formula & space group & system & expt. & functional & result \\
\hline
(11$\bar{2}$0) HfTaN$_{2}$ surface & P$\bar{6}$m2, #187 & 7.5 Å thick & - & LDA & vacuum work function 4.4 eV \\
La$_{2}$MgZn & P4/mmm, #123 & - & - & PET-MAD-S 1.6 (machine-learned potential) & Debye temperature (elastic) 178.4 K \\
Cs$_{4}$SnPb$_{3}$Cl$_{12}$ & Im$\bar{3}$m, #229 & - & - & PBEsol & hole effective mass m$_{h}$* harmonically averaged over directions 0.149 m_e \\
Ge$_{2}$BiSb$_{3}$Te$_{8}$ & Pm, #6 & 2D form, 2-layer slab & - & rev-vdW-DF2 & average distance from each atom to its closest neighbor 2.981 angstrom; thickness excluding van der Waals radii 25.09 angstrom; mean spacing of neighbouring layers 13.93 angstrom \\
(010) In$_{3}$Al$_{2}$P$_{2}$As$_{3}$ surface & Cm, #8 & 8.3 Å thick & - & r2SCAN & ionization potential 5.5 eV \\
SnSeS & Imma & - & SnSeS (alloy, P-3m1): band gap 1.59 eV (nanostructure, diffuse reflectance) & r2SCAN & theoretical VBM–CBM gap 0.7 eV \\
Hf3TaC4 & R-3m & B substituting for C (next to 6 Hf), 1 in 16 & - & PBE & lattice constant a 3.263 angstrom; c-axis length 32.03 angstrom; average distance from the dopant site to its 6 nearest neighbors 2.339 angstrom; per-atom volume change ΔV/V$_{0}$ 0.631 % \\
Fe$_{4}$PbAs & P4mm, #99 & - & - & PBEsol & lattice constant a 3.829 angstrom; c-axis length 6.024 angstrom; ρ 9.504 g/cm3; average distance from each atom to its closest neighbor 2.460 angstrom; mean interatomic distance between lead and its 9 nearest neighbouring atoms 2.735 angstrom \\